PBE+D3(BJ) gives tetragonal BiOCl (P4/nmm) (+2% strain applied along the [001] axis) a lowest optical phonon at the zone centre (negative if imaginary) of 69.24 cm⁻¹, a mean electronic relative permittivity of 6.033, a long-wavelength refractive index (mean over directions) of 2.456 and a birefringence (extraordinary less ordinary index) of -0.310. As measured, unstrained BiOCl (P4/nmm) has a refractive index of 2.15 (at 589 nm, 298 K). As measured, unstrained BiOCl (bismoclite, P4/nmm) has a size of the birefringence of 0.03 (at 589 nm).
DFT-r2SCAN predicts that B2 SiCo has a volume of 10.5 Å³/atom.
SevenNet-0 (machine-learned potential) predicts that ZrTaC2 (R-3m) has a volume of 12.2 Å³/atom.
DFT (LDA) predicts that ZrHfAl4C5 (R3m) (remark: doubtful: it includes the strain energy of another functional's geometry) has a formation energy of -0.43 eV/atom.
PET-OMat-S (machine-learned potential) predicts that TaBGe2 (P3m1) has a volume of 17.4 Å³/atom.
DFT-r2SCAN predicts that VNb3TaN5 (Cm) has a density of states within about 0.2 eV of the Fermi level of 0.093 states/eV per atom.
DFT-PBE gives GeSi2 (C2/m) (+1.5% strain applied along the [100] axis) a hole mass (harmonic mean over directions) of 0.175 m_e, an energy relative to the unstrained cell of 2.084 meV/atom and a uniaxial stress, positive in tension of 2.072 GPa.
DFT (LDA) predicts that HgClI (P-4m2) has a theoretical smallest direct gap of 0.602 eV.
DFT-PBE gives a sheet of ZrSnS4 (+1% uniaxial strain in its plane, at right angles to a shortest lattice vector) (remark: doubtful: the gap is so narrow that the bands may be inverted) a mean electron effective mass of 0.39 m_e.
DFT-PBE predicts that Bi3P (Cm) has a density of 8.647 g/cm³, a mean distance to the nearest neighbour of 2.831 Å, a lattice constant a of 8.161 Å, a lattice constant b of 4.337 Å, a lattice constant c of 7.535 Å and a β of the conventional cell of 108.6 °.
MACE-MPA-0 (machine-learned potential) gives TiSiC2 (P3m1) (-1% uniaxial strain along [0001]) an energy relative to the unstrained cell of 0.886 meV/atom and a uniaxial stress, positive in tension of -2.356 GPa.
LAK gives Hf2CAl (Imm2) a density of states within about 0.2 eV of the Fermi level of 0.546 states/eV per atom and a mean Fermi velocity of 3.079 10⁵ m/s.
AM05 predicts that SnSi5Ge6 (Pmm2) (remark: doubtful: it includes the strain energy of another functional's geometry) has a formation energy of 0.05 eV/atom.
DFT (LDA) predicts that CSi3 (P3m1) (remark: doubtful: it includes the strain energy of another functional's geometry) has a formation energy of 0.29 eV/atom.
SevenNet-l3i5 (machine-learned potential) predicts that CrCuO2 (C2/m) (remark: doubtful) has a volume of 11.5 Å³/atom. In the lab, CrCuO2 (R-3m) shows a volume of 10.91 Å³/atom (diffraction).
optB88-vdW gives GaS (Fm-3m) (lattice parameters set to GaSe values) a density of states within about 0.2 eV of the Fermi level of 0.549 states/eV per atom.